Computed values

anatase-type ZrO2 (I41/amd), -1% uniaxial strain along [001] by PBE => volume 14.6 Å³/atom [observed: unstrained ZrO2 (P21/c): volume 11.72 Å³/atom (diffraction)]
hexagonal HfTaC2 (#187) by PBE => density of states within about 0.4 eV of the Fermi level 0.376 states/eV per atom
tetragonal ordered Zn0.5Cd0.5O (#123), +2.4% biaxial strain in the (100) plane by MACE-MPA-0 (machine-learned potential) => lowest optical phonon at the zone centre (negative if imaginary) -150.2 cm⁻¹
orthorhombic TaSi (#65) by PBEsol => volume 15.4 Å³/atom
trigonal Pt3S4Se2 (#164), on the lattice of Ge3S4Se2 by rVV10 => mean distance to the nearest neighbour 2.447 Å, mean distance from the Pt site to its 6 nearest neighbours 2.458 Å
trigonal Nb2Cr2C3Si (#156) by PET-OMat-S (machine-learned potential) => lowest optical phonon at the zone centre (negative if imaginary) 63.92 cm⁻¹
tetragonal B2NP (#115) by PBE => calculated smallest direct gap 0.477 eV
monoclinic Ta2ScYO8 (#3), +0.8% biaxial strain in the (001) plane by PBEsol (remark: doubtful) => electron effective mass 1.87 m_e